First-principles data

| formula | symmetry | case | theory | atomic volume [Å^3/atom] | lab value |
|---|---|---|---|---|---|
| BaZnSi3 | I4mm | - | MACE-MPA-0 (machine-learned potential) | 20.9 | - |
| LaInGe2 | P-3m1 | - | DFT (LDA) | 23.9 | - |
| cubic perovskite MgTlF<sub>3</sub> | - | pressure: 4 GPa | DFT (LDA) | 12.3 | - |
| HfWIn<sub>4</sub> | F-43m | - | HSE03 | 20.9 | - |
| Y<sub>4</sub>GaSi<sub>3</sub> | Cm | - | DFT-HSE06 | 22.2 | - |
| V2FePd5 | I4/mmm | - | BEEF-vdW | 14.7 | - |
| In<sub>2</sub>GaN<sub>3</sub> | Imm2 | - | vdW-DF3-opt2 | 14.3 | - |
| Zr<sub>4</sub>N<sub>2</sub>SbS | P-6m2 | - | DFT (LDA) | 15.4 | - |
| Ge<sub>2</sub>N<sub>2</sub>O | Imm2 | (001) biaxial strain, ε = -0.8% | DFT (LDA) | 13.5 | unstrained Ge2N2O (Cmc21): volume 13.68 Å³/atom (diffraction) |
| PtIr<sub>2</sub>Cu | P4/mmm | - | DFT-r2SCAN | 13.9 | - |
| RbMoTeO<sub>6</sub> | P312 | - | DFT-PBEsol | 16.9 | - |
| AcCuOTe | P4/nmm | - | DFT-PBEsol | 20.9 | - |
| Sc<sub>2</sub>AgGa<sub>3</sub> | Pmm2 | pressure: 8 GPa | DFT-r2SCAN | 16.7 | - |
| TaPt3 | Pm-3m | - | r2SCAN+SOC | 15.6 | TaPt3 (Pmmn): volume 15.39 Å³/atom (diffraction) |
| LaRu<sub>2</sub>Cu<sub>2</sub>C | P4/mmm | - | DFT-r2SCAN | 15.2 | - |
| MgY<sub>2</sub> | P4/mmm | - | SOGGA | 28.0 | - |
| SrAgGe3 | Fmm2 | - | r2SCAN+SOC | 21.9 | - |
| Ta4Ge3P | C2 | - | DFT-r2SCAN | 17.2 | - |
| Pt3Cd2Cu | P-3m1 | - | MACE-MPA-0 (machine-learned potential) | 16.3 | - |
| RuAl7 | P4/mmm | - | AM05 | 15.1 | - |
| TiMoSSe3 | P3m1 | -0.8% biaxial strain in the (0001) plane | vdW-DF3-opt2 | 20.1 | - |
| Ru<sub>3</sub>Rh<sub>2</sub>Pt | P3m1 | - | DFT (LDA) | 13.4 | - |
| Cu<sub>2</sub>InGaSe<sub>2</sub>O<sub>2</sub> | Fmm2 | - | SevenNet-l3i5 (machine-learned potential) | 17.8 | - |
| ordered In<sub>0.25</sub>Ga<sub>0.75</sub>P | Pm | - | DFT-HSE06 | 21.7 | - |
| MoPt<sub>5</sub> | P2/m | - | DFT-PBEsol | 15.0 | - |
| Ta<sub>3</sub>Se | Pm-3n | - | HSE03 | 17.1 | - |
| Mg4NiRh | Cmmm | -1% biaxial strain in the (010) plane | DFT-r2SCAN | 16.5 | - |
| Cd<sub>2</sub>CoSn | P6<sub>3</sub>/mmc | - | DFT-HSE06 | 18.6 | - |
| BaZrAs<sub>2</sub>O<sub>8</sub> | C2/m | - | DFT-HSE06 | 16.3 | - |
| TiV<sub>3</sub>In<sub>2</sub>C<sub>2</sub> | P3m1 | - | PET-MAD-S 1.6 (machine-learned potential) | 13.7 | - |
| LaPdSi | P-6m2 | - | PET-MAD-S 1.6 (machine-learned potential) | 22.3 | - |
| Ag<sub>4</sub>Ge<sub>2</sub>S<sub>4</sub>TeSe | Cm | - | DFT-r2SCAN | 24.4 | - |